Calculations on a sheet of tetradymite-type Sb2SeTe2 in R-3m (1 layer) with HSE06 hybrid DFT yield a calculated band gap of 1.01 eV. As measured, bulk Sb2SeTe2 (R-3m) has a band gap of 0.34 eV (296 K, optical transmission).

Calculations on WC-type tantalum mononitride(11-20) surface (8.9 Å film) with AM05 yield a calculated band gap of 0.00 eV. When bulk TaN (ε, hexagonal, P-62m) is measured, the band gap is 0 eV (a metal, no gap).